Calculated properties

| compound | symmetry | system | functional | result | measured |
|---|---|---|---|---|---|
| monoclinic NaTaTe2 | Cm, monoclinic | - | r2SCAN+rVV10 | magnetic moment 0.0 μ_B/atom | - |
| rhombohedral Al4C3 | R-3m | - | DD-RSH-CAM | calculated E_gap 2.3 eV | band gap = 2.3 eV (single crystal, optical absorption) |
| trigonal CoGa2GeNi | P3m1, trigonal | (10-10) slab | PBE | adsorption energy of atomic hydrogen calculated with the PBE functional -0.25 eV; adsorption energy of atomic sulfur calculated with the PBE functional -1.12 eV; difference in adsorption energies E_ad(H) − E_ad(S) calculated with the PBE functional 0.87 eV | - |
| rhombohedral B2CaO6Ti | R-3, rhombohedral | - | r²SCAN | average volume per atom 10 A^3/atom | - |
| tetragonal Ge4O12ThZn2 | P4/nbm, tetragonal | - | HSE06 | calculated E_gap 4.5 eV | - |
| cubic BiErNi | F-43m, cubic | (100) slab | learned potential, on a structure that it relaxed and DFT didn't | MLIP adsorption energy E_ads of H at the MLIP-relaxed geometry -0.36 eV; E_ads(CH3) from MLIP relaxation 0.22 eV; ΔE_H* − ΔE_CH3* (ML potential, structure optimized with the same potential) -0.58 eV | - |
| pseudowollastonite (CaO3Si) | C2/c, monoclinic | - | HSE06 | calculated E_g (direct) 6.54 eV | - |
| tetragonal BC2Sc2 | I4/mmm, tetragonal | - | r²SCAN | E_form -0.7 eV per atom | - |
| tetragonal AsTiZr | I4/mmm, tetragonal | - | r2SCAN+rVV10 | volumetric mass density 6.75 g/cm³; formation energy with respect to competing phases -91 meV/atom; cohesive energy E_c 5.77 eV per atom; Fermi-level density of states 0.45 per eV per atom | - |
| CN/Ge2Si4/H slab (ε = −1.7%, n_e = 2.5×10¹³ cm⁻²) | - | - | VASP (PBE, rigid bands) | Stark contribution to the band-gap shift 173 meV; capacitance-equivalent oxide thickness 1.85 nm | - |
| trigonal F6Li2Pt | P312, trigonal | - | r²SCAN | volumetric mass density 5.48 g/cm³; formation energy with respect to competing phases 25 meV/atom; cohesive energy E_c 3.89 eV per atom | F6Li2Pt (Na2SnF6 type, P21/c): density = 5.33 g/cm³ (direct density measurement) |
| tetragonal BiF4K | I4_1/amd, tetragonal | - | HSE06 | calculated E_g (direct) 6.22 eV | - |
| Na2PbF6 | R-3 | - | r2SCAN+rVV10 | volumetric mass density 4.70 g/cm³; cohesive energy E_c 3.72 eV per atom | - |
| tetragonal O7Sr3Zr2 | I4/mmm, tetragonal | - | r²SCAN | E_form -3.5 eV per atom | - |
| hexagonal AsBaLi | P-6m2, hexagonal | - | HSE06 | calculated E_g (direct) 1.22 eV | - |
| tetragonal EuLi2S4Si | I-42m, tetragonal | - | r²SCAN | elongation of the equilibrium crystal shape 1.21; flatness of the Wulff construction 1; proportion of the equilibrium particle surface occupied by the dominant facet type 32 %; weighted surface energy of the Wulff shape 0.58 J/m^2; formation energy at a particle size of 5 nm -1.464 eV per atom; Wulff shape sphericity Ψ 0.94 | - |